Calculated properties

| crystal | symmetry | system | experimental value | method | remark | result |
|---|---|---|---|---|---|---|
| NbCdBr4 | C2/m | - | - | vdW-DF-cx | - | volume 27.3 Å³/atom |
| BaAu2AgZn2 | P-3m1 | - | - | r2SCAN | - | density 9.648 g/cm³; mean distance to the nearest neighbour 2.804 Å; lattice constant a 4.520 Å; lattice constant c 7.491 Å; mean distance from the Ba site to its 14 nearest neighbours 3.575 Å |
| PdNi2AgSn2 | Cmmm | +2.4% biaxial strain in the (100) plane, other dimensions held | - | HSE06 | without LO-TO splitting | highest zone-center phonon 214 cm-1 |
| 2H-YCuO2 | P63/mmc | -1.6% uniaxial strain along [0001] | - | PBEsol | - | static dielectric constant 11.0 |
| Mg3Zn2O5 | I4/mmm | +1.8% shear strain between [001] and [100] | - | TASK | - | calculated smallest direct gap 4.888 eV |
| PtCuIn4 | I422 | - | - | HSE06 | doubtful: it includes the strain energy of another functional's geometry | formation energy -0.31 eV/atom |
| TaCo2B4 | Immm | - | - | SCAN+rVV10 | - | density of states within about 0.2 eV of the Fermi level 0.253 states/eV per atom |
| SrScAu2Ga2 | P-3m1 | on the lattice of SrYAu2Ga2 | - | MACE-MPA-0 (machine-learned potential) | without LO-TO splitting | highest zone-center phonon 164 cm-1 |
| NiPtCu8 | P4/m | +1.6% biaxial strain in the (001) plane, other dimensions held | - | EAM (force field) | - | lowest optical phonon at the zone centre (negative if imaginary) 100.8 cm⁻¹ |
| NiCu | Pm-3m | on the lattice of PdCu | - | OFR2 | - | calculated band gap 0.00 eV |
| NiAl4Pb | P4/mmm | - | - | r2SCAN | - | density 5.421 g/cm³; mean distance to the nearest neighbour 2.520 Å; lattice constant a 4.086 Å; lattice constant c 6.860 Å; mean distance from the Pb site to its 8 nearest neighbours 2.930 Å |
| CSi9 | Imm2 | - | - | PET-OMAD-S (machine-learned potential) | - | volume 17.6 Å³/atom |
| chalcopyrite CuBS2 | - | +1% biaxial strain in the (110) plane | CuBS2 (I-42d): optical gap 3.61 eV (at an unstated temperature, by diffuse reflectance, on a powder) | evGW0@r2SCAN | - | calculated band gap 2.54 eV |
| InBNP | P3m1 | at 5 GPa | - | r2SCAN | - | lowest optical phonon at the zone centre (negative if imaginary) 132.7 cm⁻¹ |
| TaNbSi2P2 | P4mm | - | - | PBEsol | - | elastic constant C33 418.6 GPa; elastic constant C44 53.87 GPa; Drude plasma energy (mean over directions) 2.591 eV; Drude plasma energy (in the basal plane) 2.474 eV; Drude plasma energy (along c) 2.812 eV; resistivity times mean free path, ρλ (mean over directions) 33.23 10⁻¹⁶ Ω m² |
| HfZr5Al3N3 | Cm | - | - | PET-OMat-S (machine-learned potential) | - | formation energy -1.10 eV/atom |
| Ca6Se4S | C2 | - | - | r2SCAN+D4 | doubtful | electron effective mass 0.58 m_e |
| Li2O | Pnma | +0.8% uniaxial strain along [100] | unstrained Li2O (cubic, Fm-3m): refractive index 1.644 (at 589 nm, 298 K) | HSE06+BSE | - | binding energy of the lowest direct exciton 0.927 eV; energy of the lowest bright exciton 6.615 eV; refractive index at 589 nm with excitons 1.796 |
| Ga2Al3P5 | R3m | - | - | SG4 | - | volume 20.2 Å³/atom |
| ZrSn2S3Se3 | P3m1 | +1% biaxial strain in the (0001) plane | - | r2SCAN+D3(BJ) | - | strain normal to the (0001) plane -0.661 % |
| TiCuAl4 | I4/mmm | - | - | PBEsol | without LO-TO splitting | highest zone-center phonon 412 cm-1 |
| WCu4Al | Cmmm | - | - | MACE-MPA-0 (machine-learned potential) | - | volume 13.0 Å³/atom |
| Ca2Mg2AsS2Cl | Imm2 | on the lattice of Ca2Mg2AsSe2Cl | - | HSE03 | - | calculated smallest direct gap 2.347 eV |
| PdAuZn | I4mm | - | - | r2SCAN | without LO-TO splitting | highest zone-center phonon 195 cm-1 |